Calculated properties

HSE06+D3(BJ) run on rhombohedral InGaO3 [R-3, #148], uniaxially strained by +1.6% along [0001], zero transverse strain finished: theoretical smallest direct gap = 3.444 eV [experiment: unstrained InGaO3 (β-Ga2O3 type, C2/m): band gap 3.3 eV (approximate)]
GW (G0W0@PBE) run on FeSi-type RuSi [P213] (remark: doubtful: the step to a band edge, which was taken from another method's bands, may not hold here) finished: theoretical smallest direct gap = 0.560 eV [experiment: band gap 0.26 eV (electrical transport)]